## ordered Zr₀.₅Ti₀.₅Si [Pmc2₁, #26], (010) slab, film thickness 5.1 Å
LDA results
E_surf: 2.6 J/m^2

## tantalum tungsten nitride TaWN₂ [Imm2, #44], (100) slab, film thickness 4.4 Å
r²SCAN results
E_surf: 2.9 J/m^2

## L12 Fe3Ni [Pm-3m]
SCAN results
remark: doubtful: it includes the strain energy of another functional's geometry
mixing energy relative to Ni and Fe in the Fm3̄m structure: -170.9 meV atom⁻¹

## Pb₄S₂SeTe [P1̄, #2], neutral tellurium-site vacancy (V_Te), 32-atom cell, μ_i = μ_i(pure element)
r²SCAN results
remark: doubtful: it includes the strain energy of another functional's geometry
formation energy E_f: 2.0 eV

## TaC, (110) film, about 8 Å thick, with Zr for the outermost Ta
GGA-PBEsol results
average nearest-neighbor distance ⟨d_NN⟩: 2.055 Å
thickness d from the bottommost to the topmost atom: 6.917 Å
distance from a substituent to the closest unsubstituted atom of the slab: 2.103 Å

## geikielite (MgTiO3) [R-3], (0001) surface, 18.7 Å film
rigid-ion Morse (force field) results
E_surf: 2.2 J/m^2

## VSi [Amm2], (010) surface, 6.0 Å film
revPBE results
remark: doubtful: it includes the strain energy of another functional's geometry
E_surf: 1.9 J/m^2

## Cd₂Zn₃S₃Te₂ [R3m, #160]
GGA-PBEsol results
stiffness matrix element C44: 16.28 GPa

## MnCoPd2 [Pmmm]
GGA-PBE results
atomic volume: 14 Å3/atom

## lithium indium tungsten oxide LiInW₂O₆ [Fm3̄m, #225]
r²SCAN results
atomic volume: 12 Å3/atom

## copper indium aluminum oxide Cu₂InAlO₄ [P2/m, #10], neutral copper-site vacancy (V_Cu) (site 2 of 2), 32-atom cell, μ_i = μ_i(pure element)
PW91 results
remark: doubtful: it includes the strain energy of another functional's geometry
formation energy E_f: 1.3 eV

## intermetallic Cu₂Al₃, (010) film, film thickness ~9 Å, {331}-oriented with respect to the parent cubic axes
optB88-vdW results
density of electronic states g(E) within roughly 0.2 eV on either side of the Fermi level: 0.369 states/eV per atom

## elemental iron [Fm3̄m, #225], (001) slab, film thickness 3.4 Å
LDA results
workfunction: 5.1 eV
lab value: Fe (Im-3m): work function = 4.67 eV ((001) face)

## ScCu2InO4 [C2/m], (010) surface, 8.1 Å film
GGA-PBEsol results
ionisation energy: 4.4 eV

## TiPtSi [Pnma], neutral Ti vacancy, 24-atom cell
r²SCAN results
mean outward displacement of first-shell atoms from the defect site: -0.017 Å
maximum host-atom displacement Δr_max: 0.120 Å

## LuScGe₂O₇ [C2, #5]
GGA-PBE results
formation energy per atom: -2.6 eV per atom

## tungsten vanadium sulfide WVS₄ [P6̄m2, #187], gallium atom occupying a vanadium lattice site (Ga_V), sublattice concentration 1/4
PBE+D3(BJ) results
substitution energy E_sub: 3.6 eV

## ordered MoSe₁.₅Te₀.₅ [P3m1, #156], neutral selenium on the tellurium site (Se_Te), in-plane strain: -1.5% biaxial, plane: (0001), cell size: 24 atoms, μ_i = μ_i(pure element)
PBE+D2 results
remark: doubtful: it includes the strain energy of another functional's geometry
formation energy E_f: -1.0 eV

## intermetallic Fe₃Ni₂ [C2/m, #12]
AM05 results
density of electronic states g(E) within roughly 0.2 eV on either side of the Fermi level: 1.140 states/eV per atom
DOS spin polarization near E_F: -45.51 %
maximum site-projected spin moment: 2.506 Bohr magnetons
lab value: Fe0.6Ni0.4 (alloy, Fm-3m): ordered moment = 2.44 μB (polycrystal, for Fe, 298 K, disordered, neutron scattering)

## intermetallic AgIn [C2/m, #12], (100) slab, film thickness 9.6 Å
GGA-PBEsol results
remark: doubtful: the k-mesh, or the interpolation on it, may be too coarse
workfunction: 4.2 eV

## InGaNAs [P3m1, #156]
r²SCAN+rVV10 results
remark: doubtful: it includes the strain energy of another functional's geometry
formation energy per atom: -0.2 eV per atom

## LaGe2TaO8 [I-4m2]
r²SCAN+D3(BJ)-ATM results
VRH shear modulus G: 68.24 GPa
E_Hill: 182.8 GPa
stiffness matrix element C11: 336.5 GPa
stiffness matrix element C12: 61.08 GPa
stiffness matrix element C13: 128.1 GPa
stiffness matrix element C33: 431.1 GPa

## Ge4H, sheet, with Br for the outermost H
r²SCAN results
ionisation energy: 5.7 eV

## TiGeSi [F222, #22], neutral titanium-site vacancy (V_Ti) (next to 6 Ge and 4 Si), 36-atom cell, μ_i = μ_i(pure element)
AM05 results
remark: doubtful: it includes the strain energy of another functional's geometry
formation energy E_f: 3.9 eV

## diamond cubic elemental silicon, (111) slab, H-capped slab of thickness 9.4 Å
rSCAN results
CBM depth below vacuum: 3.7 eV

## zinc silicon nitride [P3m1, #156], neutral zinc-site vacancy (V_Zn), -0.75% biaxial strain in the (0001) plane of the ordered structure, 36-atom supercell, referenced to the pure elements
SevenNet-l3i5 (machine-learned potential) results
formation energy E_f: 2.9 eV

## Mo2TeSSe2, sheet
HSE06@PBE results
calculated E_gap: 1.8 eV

## Al₂Ga₂AsPSb₂ [Pm, #6]
PBEsol+D3 results
calculated electronic gap between occupied and empty levels: 0.000 eV

## LiAlO2 [P41212], (001) surface, 9.4 Å film
HSE06@PBE results
ionisation energy: 7.6 eV

## ordered Sn₀.₂₅Ge₀.₇₅ [P3̄m1, #164], (101̄0) slab, H-capped slab of thickness 7.2 Å
r²SCAN results
γ (relative to bulk and molecular H₂): 0.296 J/m^2

## ordered TiS₀.₅Se₁.₅, sheet
LAK results
workfunction: 5.3 eV

## ordered Ta₀.₅Nb₀.₅As₂ [Cm, #8]
GGA-PBEsol results
softest optical mode frequency at q = 0 (negative if unstable): 128.0 cm-1